[TM] W3IrO8 in Immm: volume = 11.3 Å³/atom
[DFT (r2SCAN)] HfY2N3 in C2/m: volume = 13.4 Å³/atom
[r2SCAN+rVV10] stannic oxide (SnO2) in Pbca, +0.5% equibiaxial strain in (001): volume = 10.9 Å³/atom; vs measured: unstrained SnO2 (P42/mnm): volume = 11.92 Å³/atom (diffraction)
[hybrid DFT (HSE06)] Ni2ReTi3 in P4/mmm: volume = 13.9 Å³/atom
[MACE-MPA-0 (machine-learned potential)] MnPdNi4 in F-43m: volume = 12.6 Å³/atom
[DFT (LDA)] CuPdAsO in P4/nmm: volume = 15.7 Å³/atom
[DFT (LDA)] Bi2LaLi3 in P-3m1: volume = 22.9 Å³/atom; vs measured: volume = 24.06 Å³/atom (200 K, diffraction)
[DFT (r2SCAN)] HfGeN2O in I4mm: volume = 15.2 Å³/atom
[r2SCAN+SOC] In2Au2MgSr in P-3m1: volume = 24.1 Å³/atom
[DFT-PBEsol] Pt4Ti3 in I4/mmm: volume = 15.6 Å³/atom
[MACE-MPA-0+D3(BJ) (machine-learned potential)] Cd2SrRb2O4 in C2/m: volume = 20.3 Å³/atom
[hybrid DFT (HSE06)] Al4Ga3InLa2 in Amm2: volume = 21.4 Å³/atom
[DFT-PBEsol] VKOBr3Cl in P1, -0.75% equibiaxial strain in (001): volume = 25.2 Å³/atom
[HSE12s+SOC] W2HfC2 in Immm: volume = 12.9 Å³/atom
[hybrid DFT (HSE06)] AlB2N3 in P-4m2: volume = 7.2 Å³/atom
[hybrid DFT (HSE06)] HgAg2GeS2TeSe in P1: volume = 26.1 Å³/atom